{"compound": "Ca2 In1 O6 Pt1", "space_group": "P21/c, monoclinic", "method": "HSE06", "size of the largest magnetic moment inside any platinum atomic sphere [Bohr magnetons]": 0.39}
{"compound": "Cr1 Mn1 O6 Te1", "space_group": "C2/c, monoclinic", "method": "HSE06", "size of the largest magnetic moment inside any manganese atomic sphere [Bohr magnetons]": 3.53, "size of the largest magnetic moment inside any chromium atomic sphere [Bohr magnetons]": 2.41}
{"compound": "C12H12Br2CuN2", "space_group": "C2/c, monoclinic", "method": "HSE06", "size of the largest magnetic moment inside any copper atomic sphere [Bohr magnetons]": 0.66}
{"compound": "F14 K5 Ti3", "space_group": "P4/mnc, tetragonal", "method": "HSE06", "size of the largest magnetic moment inside any titanium atomic sphere [Bohr magnetons]": 0.72}
{"compound": "Ca1 Cl12 Cs4 Mn3", "space_group": "Im-3m, cubic", "method": "HSE06", "size of the largest magnetic moment inside any manganese atomic sphere [Bohr magnetons]": 4.46}
{"compound": "Ag1 Au1 S4 V2", "space_group": "P-3m1, trigonal", "method": "HSE06", "size of the largest magnetic moment inside any vanadium atomic sphere [Bohr magnetons]": 1.26}
{"compound": "K2RuF5", "space_group": "C2/m", "method": "HSE06", "size of the largest magnetic moment inside any ruthenium atomic sphere [Bohr magnetons]": 0.65}
{"compound": "C2H5CuO4P", "space_group": "P21/c, monoclinic", "method": "HSE06", "size of the largest magnetic moment inside any copper atomic sphere [Bohr magnetons]": 0.78}
{"compound": "C18H28CuN6O10", "space_group": "P-1, triclinic", "method": "HSE06", "size of the largest magnetic moment inside any copper atomic sphere [Bohr magnetons]": 0.70}
{"compound": "Be2 Cl8 Cs1 Mn1", "space_group": "P-1, triclinic", "method": "HSE06", "size of the largest magnetic moment inside any manganese atomic sphere [Bohr magnetons]": 3.83}
{"compound": "Br7 Fe2 K2", "space_group": "P-1, triclinic", "method": "HSE06", "size of the largest magnetic moment inside any iron atomic sphere [Bohr magnetons]": 3.92, "size of the largest magnetic moment inside any bromine atomic sphere [Bohr magnetons]": 0.15}
{"compound": "BaVF6", "space_group": "P-1", "method": "HSE06", "size of the largest magnetic moment inside any vanadium atomic sphere [Bohr magnetons]": 0.77}
{"compound": "Ag2BiZnF8", "space_group": "P2/m", "method": "HSE06", "size of the largest magnetic moment inside any silver atomic sphere [Bohr magnetons]": 0.34}
{"compound": "F1 P1 Rh1 Sr1", "space_group": "P4/nmm, tetragonal", "method": "HSE06", "size of the largest magnetic moment inside any rhodium atomic sphere [Bohr magnetons]": 0.33}
{"compound": "Ca1 Mn2 O4", "space_group": "Pnma, orthorhombic", "method": "HSE06", "size of the largest magnetic moment inside any manganese atomic sphere [Bohr magnetons]": 3.35, "experiment": "Ca1 Mn2 O4 (orthorhombic, Pbcm): ordered moment 3.6 μB (for Mn, 4.2 K)"}
{"compound": "Ag1 Rb2 S8 Sn3", "space_group": "R3m, rhombohedral", "method": "HSE06", "size of the largest magnetic moment inside any silver atomic sphere [Bohr magnetons]": 0.23, "size of the largest magnetic moment inside any sulfur atomic sphere [Bohr magnetons]": 0.12}
{"compound": "NaNi(CO3)(SO4)", "space_group": "P21", "method": "HSE06", "size of the largest magnetic moment inside any nickel atomic sphere [Bohr magnetons]": 1.48, "size of the largest magnetic moment inside any oxygen atomic sphere [Bohr magnetons]": 0.17}
{"compound": "Ag1 Ca1 F6", "space_group": "P-1, triclinic", "method": "HSE06", "size of the largest magnetic moment inside any silver atomic sphere [Bohr magnetons]": 0.37, "size of the largest magnetic moment inside any fluorine atomic sphere [Bohr magnetons]": 0.22}
{"compound": "Br5 Nd1 Sm1", "space_group": "P21/m, monoclinic", "method": "HSE06", "remark": "4f moments left out", "size of the largest magnetic moment inside any samarium atomic sphere [Bohr magnetons]": 0.17, "size of the largest magnetic moment inside any neodymium atomic sphere [Bohr magnetons]": 0.16}
{"compound": "Mo2 O6 Ti1 V1", "space_group": "R3, rhombohedral", "method": "HSE06", "size of the largest magnetic moment inside any vanadium atomic sphere [Bohr magnetons]": 2.02, "size of the largest magnetic moment inside any molybdenum atomic sphere [Bohr magnetons]": 1.66}
{"compound": "Ag1 Ce1 Cl8 Na2", "space_group": "P-1, triclinic", "method": "HSE06", "size of the largest magnetic moment inside any silver atomic sphere [Bohr magnetons]": 0.42, "size of the largest magnetic moment inside any chlorine atomic sphere [Bohr magnetons]": 0.12}
{"compound": "C2H18CoN2O12S2", "space_group": "P-1, triclinic", "method": "HSE06", "size of the largest magnetic moment inside any cobalt atomic sphere [Bohr magnetons]": 2.66}
{"compound": "CoMn(PO4)2", "space_group": "P21/m", "method": "HSE06", "size of the largest magnetic moment inside any manganese atomic sphere [Bohr magnetons]": 3.27, "size of the largest magnetic moment inside any cobalt atomic sphere [Bohr magnetons]": 3.11}
{"compound": "Sn2P5O15", "space_group": "Pc", "method": "HSE06", "size of the largest magnetic moment inside any tin atomic sphere [Bohr magnetons]": 0.19}
{"compound": "Ca1 Ni1 O6 Ti2", "space_group": "C2/c, monoclinic", "method": "HSE06", "size of the largest magnetic moment inside any nickel atomic sphere [Bohr magnetons]": 1.70}
{"compound": "Ca1 Mo1 O5 Si1", "space_group": "C2/c, monoclinic", "method": "HSE06", "size of the largest magnetic moment inside any molybdenum atomic sphere [Bohr magnetons]": 1.05}
{"compound": "Ba2 Co1 O6 W1", "space_group": "Fm-3m, cubic", "method": "HSE06", "size of the largest magnetic moment inside any cobalt atomic sphere [Bohr magnetons]": 2.66, "experiment": "ordered moment 2 μB (cubic double perovskite, rock-salt ordered, powder, for Co, 2 K, neutron diffraction)"}
{"compound": "MnUCl6", "space_group": "P-31c", "method": "HSE06", "size of the largest magnetic moment inside any manganese atomic sphere [Bohr magnetons]": 4.50, "size of the largest magnetic moment inside any uranium atomic sphere [Bohr magnetons]": 1.88}
{"compound": "Nb2MoO6", "space_group": "C2/m", "method": "HSE06", "size of the largest magnetic moment inside any molybdenum atomic sphere [Bohr magnetons]": 1.59, "size of the largest magnetic moment inside any niobium atomic sphere [Bohr magnetons]": 0.31}
{"compound": "Fr1 Ni1 O8 Se2", "space_group": "P-1, triclinic", "method": "HSE06", "size of the largest magnetic moment inside any nickel atomic sphere [Bohr magnetons]": 0.96}
{"compound": "Rb2NaCdF6", "space_group": "Fm-3m", "method": "HSE06", "size of the largest magnetic moment inside any cadmium atomic sphere [Bohr magnetons]": 0.23, "size of the largest magnetic moment inside any fluorine atomic sphere [Bohr magnetons]": 0.20}
{"compound": "Fe1 In2 O6 Ti1", "space_group": "P1, triclinic", "method": "HSE06", "size of the largest magnetic moment inside any iron atomic sphere [Bohr magnetons]": 3.39}